Simulation summary

compound, symmetry, case, theory, remark, result, experimental value
strontium platinum gallium germanide SrPt₂GaGe, "P4/nmm, no. 129", -, PET-OMat-S (machine-learned potential), -, E_f -0.82 eV atom⁻¹, -
intermetallic MgHfZrZn, "P4mm, no. 99", "Ta replacing Hf, 1 in every 8 substituted", HSE, -, density of electronic states g(E) within roughly 0.4 eV on either side of the Fermi level 0.582 states/eV per atom, -
MgSO4, I-4, -, GGA-PBEsol, -, median photon energy of the optical transitions 12.34 eV, -
barium iridium bismuth oxide Ba₂IrBiO₆, "P1̄, no. 2", -, HSE, doubtful, atomic volume 15.2 Å³ per atom, -
PbC₂N₂S₂, "C2/c, no. 15", "neutral N self-interstitial, supercell size: 28 atoms, reference: pure elements", r²SCAN+rVV10, -, E_f 2.02 eV, -
barium calcium iridium oxide Ba₃CaIr₂O₉, "P3̄m1, no. 164", -, r²SCAN, -, density of electronic states g(E) within roughly 0.4 eV on either side of the Fermi level 0.260 states/eV per atom; spin polarisation of the electronic states near the Fermi level -53.65 %; max. atomic spin moment m_s 0.942 μB, -
intermetallic MgScNi₄, "F4̄3m, no. 216", "Zn replacing Ni, 1 in every 16 substituted", HSE, -, density of electronic states g(E) within roughly 0.4 eV on either side of the Fermi level 0.413 states/eV per atom, -
iron gold antimonide FeAuSb₄, "P2/m, no. 10", -, PBEsol+DMFT, -, highest long-lived on-site d-electron moment in the paramagnetic (PM) phase 0.466 μB; largest unscreened (instantaneous) d-shell local moment 1.695 μB; mass enhancement factor 1.397, -
intermetallic TaRhNi₄, "F4̄3m, no. 216", "neutral Ta-site vacancy, 24-atom supercell", GGA-PBEsol, -, density of electronic states g(E) within roughly 0.4 eV on either side of the Fermi level 1.518 states/eV per atom; net spin magnetisation per cell 0.011 μB; max. atomic spin moment m_s 0.001 μB, -
Cd4Zn3SeTe6, R3m, "Sb substituting for Te (site 3 of 6), 1 in 18", GGA-PBEsol, -, substitution energy 1.46 eV, -
tantalum gallium antimonide Ta₆GaSb, "Pm3̄, no. 200", "Sc replacing Ta, 1 in every 24 substituted", r²SCAN, -, density of electronic states g(E) within roughly 0.4 eV on either side of the Fermi level 0.900 states/eV per atom, -
magnesium zinc sulfide MgZnS₂, "Pnma, no. 62", "(001) surface plane, slab thickness = 20.6 Å", GGA-PBEsol, -, E_vac − E_VBM 5.81 eV, -
Sc₂AsSe, "R3̄m, no. 166", -, r²SCAN, -, density of electronic states g(E) within roughly 0.2 eV on either side of the Fermi level 0.416 states/eV per atom; mean carrier speed at the Fermi energy 5.600 10⁵ m/s, -
zirconium palladium germanide ZrPdGe, "Pnma, no. 62", "(001) surface plane, slab thickness = 11.5 Å", PET-OMat-S (machine-learned potential), -, surface energy 1.90 J/m^2, -
NpOS, "P4/nmm, no. 129", "(100) surface plane, slab thickness = 3.7 Å", r²SCAN, -, max. atomic spin moment m_s 3.118 μB, -
intermetallic Ir₄Cu, "I4/m, no. 87", "Ag replacing Ir, 3.12% Ag-doped", r²SCAN, -, unit-cell edge length a 6.015 Å; length of lattice vector c 3.818 Å; average distance from the dopant site to its 12 nearest neighbors 2.730 Å; atomic volume change ΔΩ/Ω_0 0.429 %, -
Ca2Nb2O7, Fd-3m, "In substituting for Ca, 1 in 8", HSE, -, calculated largest spacing between adjacent energy levels near the Fermi level 3.307 eV; calculated energy gap between occupied and unoccupied states 0.000 eV, undoped Ca2Nb2O7 (phase not stated): band gap = 4.3 eV (powder)
BaCaCdAsBi, "Cmc2₁, no. 36", "(110) surface plane, slab thickness = 8.9 Å", HSE, -, calculated bandgap 1.19 eV, -
Mg₂BiSbN₄, "Pmn2₁, no. 31", -, GGA-PBEsol, -, atomic volume 15.1 Å³ per atom, -
MgV3O4F4, Pm, "neutral O vacancy (site 1 of 4), 24-atom cell", GGA-PBEsol, -, 589 nm reflectivity 11.29 %; refractive index at a wavelength of 589 nm 1.597; imaginary refractive index (589 nm) 0.676; refractive index at a wavelength of 193 nm 1.938; imaginary refractive index (193 nm) 0.791, -
B20 PtAl, -, "Mo replacing Al, 1 in every 16 substituted", HSE, -, density of electronic states g(E) within roughly 0.4 eV on either side of the Fermi level 0.176 states/eV per atom; spin polarisation of the electronic states near the Fermi level 34.87 %; max. atomic spin moment m_s 1.540 μB, -
intermetallic NbCoAl₅, "P4/mmm, no. 123", -, r²SCAN, -, atomic volume 15.1 Å³ per atom, -
zircon-type ScVO₄, -, -, r²SCAN, -, calculated direct band gap 3.017 eV, "optical gap = 3.49 eV (77 K, lowest band of the luminescence excitation spectrum)"
HfGeO₄, "Cmmm, no. 65", "(010) surface plane, slab thickness = 13.3 Å", HSE06@PBE, -, electron affinity (EA) 5.44 eV, -
ReSeTe, "F4̄3m, no. 216", -, HSE, -, calculated direct band gap 1.136 eV, -
intermetallic HfNiCuIn, "F4̄3m, no. 216", "Sc replacing Hf, 1 in every 8 substituted", OFR2, "doubtful: the average over energy may be far from the value at the Fermi level itself, and can even change the other way", density of electronic states g(E) within roughly 0.4 eV on either side of the Fermi level 0.467 states/eV per atom, -
CaBiS₂Br, "C2/m, no. 12", "(110) surface plane, slab thickness = 7.7 Å", PET-MAD-S 1.6+D3(BJ) (machine-learned potential), -, surface energy 0.53 J/m^2, -
4H-ZnS, -, "I replacing S (site 2 of 2), 1 in every 16 substituted", r²SCAN+rVV10, -, calculated energy gap between occupied and unoccupied states 0.000 eV, -
strontium gadolinium aluminum oxide SrGd₂Al₂O₇, "I4/mmm, no. 139", "neutral O-site vacancy (site 2 of 3), 48-atom supercell", DD-PBE0, -, calculated largest spacing between adjacent energy levels near the Fermi level 3.083 eV; calculated energy gap between occupied and unoccupied states 2.305 eV; net spin magnetisation per cell 56 μB; max. atomic spin moment m_s 6.961 μB, -
magnesium scandium titanium sulfide Mg₂ScTi₃S₈, "R3̄m, no. 166", "N replacing S (next to 1 Mg and 3 Ti), 1 in every 16 substituted", r²SCAN+SOC, "doubtful: the average over energy may be far from the value at the Fermi level itself, and can even change the other way", density of electronic states g(E) within roughly 0.4 eV on either side of the Fermi level 0.596 states/eV per atom, -
Zn2Ge2SbAs3, C2, -, GGA-PBEsol, -, B_0 63 GPa, -
BaTiAs₂O₈, "C2/m, no. 12", -, r²SCAN, -, calculated largest spacing between adjacent energy levels near the Fermi level 3.040 eV; calculated energy gap between occupied and unoccupied states 3.040 eV, -